Simulation summary

inverse perovskite strontium lithium hydride [No. 221] by r²SCAN => ρ 2.96 g cm⁻³, decomposition energy (negative if stable) -23 meV/atom, E_coh 2.68 eV atom⁻¹ [measured: density 2.877 g/cm³ (perovskite, X-ray powder diffraction)]
CsAu(IO3)4 [No. 2] by r²SCAN => net magnetization 0.00 μ_B/atom
GaP with 1×10¹⁷ cm⁻³ Zn at +0.32% strain by VASP (r²SCAN) (remark: the next with an even envelope) => ΔE to the next level 18.1 meV
Nb2GeSiSb2 [No. 115] by r²SCAN+rVV10 => ρ 7.92 g cm⁻³, E_coh 5.11 eV atom⁻¹, N(E_F) 0.171 per eV per atom
CaPd6Sn [No. 194] by r²SCAN => V/N 16.4 Å³/atom
AcPdGe(10-12) surface [No. 194] by r²SCAN => γ_surf 0.92 J/m2
wurtzite indium nitride by r²SCAN+rVV10 => net magnetization 0.00 μ_B/atom
Ti3Ge3Sb2S(001) surface [No. 11] by r²SCAN => E_vac − E_F 4.99 eV
+0%-strained GaN heterostructure with four AlN and then two GaN monolayers, a top layer of TiN and indium in plane 2 of the channel by our DFT code (PBE) (remark: planes in order from the GaN) => sheet carrier concentration 1.48 10¹²/cm², average Φ_B 1.65 eV, lowest buckling distance among the nitride planes 0.58 Å, 2D electron gas depth 3.98 Å, subband spacing 0.765 eV
HF/TFA (200 °C, 5000 Pa) by our DFT code (PBE-D3) (remark: the pressure is the additive's, beside 1,000 Pa of HF) => saddle-point energy with the helper on the nitride surface -0.64 eV, nitride etch rate via the additive pathway normalized to the total nitride etch rate 0.97, log10 etch rate (nitride, nm/min) 0.97, log₁₀ S (selectivity for nitride) 5.35
orthorhombic beryllium silicon nitride(010) surface [No. 33] by DD-RSH-CAM, with the vacuum from r²SCAN => E_vac − E_VBM (DD-RSH-CAM, lowest-energy surface) 8.12 eV, electron affinity χ calculated with DD-RSH-CAM 0.63 eV
Na3YIBr5 [No. 43] by r²SCAN+rVV10 => E_f -1.85 eV atom⁻¹
Ag5Au3Sn4O12 [No. 189] by r²SCAN => net magnetization 0.00 μ_B/atom
Zn2P2SeS5 [P21/m] by HSE06+D3 => V/N 19.5 Å³/atom
potassium dihydrogen vanadate (KVO2(OH)2) [No. 19] by HSE06 => theoretical E_g (direct) 5.33 eV
Ti3V2Ga3 [No. 193] by r²SCAN => net magnetization 0.00 μ_B/atom
RuB2S3 [No. 182] by r²SCAN => E_f -0.34 eV atom⁻¹
LaPtGe3 [No. 107] by PBE => net magnetization 0.00 μ_B/atom
Zn2P2Se6 [R-3], (0001) surface, against: water by r²SCAN+rVV10 => E_vac − E_VBM (semilocal DFT) 5.74 eV, electron affinity χ from a semilocal functional 3.92 eV
SrInSiH [No. 164] by r²SCAN+rVV10 => V/N 21.2 Å³/atom
LuCuGe(101) surface [No. 62] by r²SCAN (remark: on (101), nearest to Cu) => energy of dissociatively adsorbed CH4 with adjacent fragments, using the r²SCAN functional -0.27 eV
antiperovskite Sc3InB by r²SCAN+rVV10 => V/N 20.4 Å³/atom [measured: volume 18.96 Å³/atom (diffraction)]
solute Pb in host Ir (T = 700 °C, −0.3 GPa applied) by our DFT code (LDA) (remark: positive pressure is hydrostatic tension) => binding energy between a solute atom and a vacancy 0.669 eV, relaxation volume V_rel of the solute atom 6.96 Å³, ν_0 2.07 THz, log₁₀ D_solute (cm²/s) -20.40
Pb9Te10 [R-3m] by r²SCAN => V/N 35.0 Å³/atom